crystal  space group  functional  cell volume per atom [Å^3/atom]  lab value
TiMoSi  Pnma  GGA-PBEsol  14.9  -
LaPo  Fm-3m  HSE  36.1  -
Ag8Sn intermetallic  I4/mmm, No. 139  GGA-PBEsol  17.3  -
NiTi  P31m  r²SCAN  13.3  NiTi (P21/m): volume = 13.64 Å³/atom (diffraction)
MoCo8 intermetallic  I4/mmm, No. 139  GGA-PBEsol  10.7  -
Pt6S7O  R32  r²SCAN  18.7  -
Ba2Au5Ga intermetallic  I4mm, No. 107  GGA-PBEsol  26.0  -
TaNbNi8Al2 intermetallic  P-4m2, No. 115  GGA-PBEsol  12.1  -